Computed values

crystal; space group; system; theory; remark; average volume per atom [Å3/atom]; experimental value
trigonal magnesium zinc oxide MgZnO₂; P3m1, no. 156; 4 + 4 superlattice; rigid-ion Morse (force field); -; 11.8; -
tetragonal yttrium tantalum niobium oxide Y₂TaNbO₈; P-4m2, no. 115; 2 + 2 superlattice; PBEsol; -; 14.5; -
monoclinic aluminum indium gallium phosphide AlInGaP₃; Pm, no. 6; 1 + 1 superlattice; MACE-MPA-0 (machine-learned potential); -; 22.7; -
orthorhombic Pd-Fe-Co-Ni compound PdFeCoNi; Pmmm, no. 47; -; MACE-MPA-0 (machine-learned potential); -; 12.5; -
monoclinic Zn₂TeS; Cm, no. 8; -; SevenNet-l3i5 (machine-learned potential); -; 24.9; -
orthorhombic copper nickel germanide CuNi₂Ge₂; Pmma, no. 51; -; r2SCAN; -; 12.9; -
rhombohedral yttrium aluminum gallium carbide Y₆AlGaC₂; R-3m, no. 166; 2 + 2 superlattice; PBEsol; -; 22.4; -
trigonal Co-Pd-Pt-Ni compound Co₂PdPtNi₂; P3m1, no. 156; 2 + 2 superlattice; PBEsol; -; 12.2; -
cubic Nb-Au compound Nb₃Au; Pm-3n, no. 223; -; LDA; -; 17.2; volume = 17.73 Å³/atom (diffraction)
monoclinic AlGaSbAs; Pm, no. 6; 3 + 3 superlattice; PET-OMAD-S (machine-learned potential); -; 25.7; -
hexagonal InGaO₃; -; -; SevenNet-l3i5+D3(BJ) (machine-learned potential); -; 11.8; volume = 11.42 Å³/atom (diffraction)
monoclinic Co-Pd-Pt-Ni compound CoPdPtNi₂; Pc, no. 7; 2 + 2 superlattice; EAM (force field); -; 12.6; -
orthorhombic Ti-Pd-Cd-Zn compound TiPdCdZn; Pmm2, no. 25; -; PET-MAD-S 1.6 (machine-learned potential); -; 16.4; -
tetragonal Bi₂O₂Te; I4/mmm, no. 139; -; MACE-MPA-0 (machine-learned potential); -; 20.6; -
matlockite-type BaFBr; -; -; PBEsol; -; 24.4; volume = 25.20 Å³/atom (diffraction)
trigonal Ni₂Pd₂SeSTe₂; P3m1, no. 156; 2 + 2 superlattice; SevenNet-0 (machine-learned potential); doubtful: it relaxed to a cell whose proportions differ from the given one's by over 8%; 18.4; -
tetragonal SnZnSbAs; P-4, no. 81; 2 + 2 superlattice; r2SCAN; -; 28.4; -
B2NAs; R3m; -; PET-OMat-S (machine-learned potential); -; 9.9; -
rhombohedral lanthanum lutetium aluminum oxide LaLu₂AlO₆; R3, no. 146; -; r2SCAN; -; 13.1; -
monoclinic SnGeSeS; Pm, no. 6; -; rVV10; -; 25.6; -
tetragonal barium strontium zirconium oxide BaSrZr₂O₆; P4/mmm, no. 123; -; PBEsol; -; 14.4; -
hexagonal TiHfCN; P-6m2, no. 187; 2 + 2 superlattice; MACE-MPA-0 (machine-learned potential); -; 11.1; -
rhombohedral CdZnC₂O₆; R-3, no. 148; 1 + 1 superlattice; PBEsol; -; 10.3; -
monoclinic Ta-Ti-Nb-Re compound TaTiNb₂Re₄; P2₁/m, no. 11; 2 + 2 superlattice; MACE-MPA-0 (machine-learned potential); -; 16.0; -
bcc Cr; -; -; PBEsol; -; 11.1; volume = 11.99 Å³/atom (diffraction)
tetragonal aluminum gallium phosphide AlGaP₂; P-4m2, no. 115; 2 + 2 superlattice; MACE-MPA-0+D3(BJ) (machine-learned potential); -; 20.2; -
tetragonal GeSi₂; I4₁/amd, no. 141; -; PBEsol; -; 20.8; -
tetragonal Fe-Pd-Pt-Ni compound Fe₄PdPtNi₂; P4/mmm, no. 123; 2 + 2 superlattice; EAM (force field); -; 12.1; -
monoclinic Al₂GaInAsP₂Sb; Pm, no. 6; 1 + 1 superlattice; PBEsol; -; 24.2; -
211 MAX phase AlTi₂C; -; -; PET-OMAD-S (machine-learned potential); -; 13.6; -
W2SSe3; P-3m1; -; rVV10; -; 20.7; -
tetragonal magnesium zinc telluride MgZnTe₂; P-4m2, no. 115; -; PBE; -; 32.5; -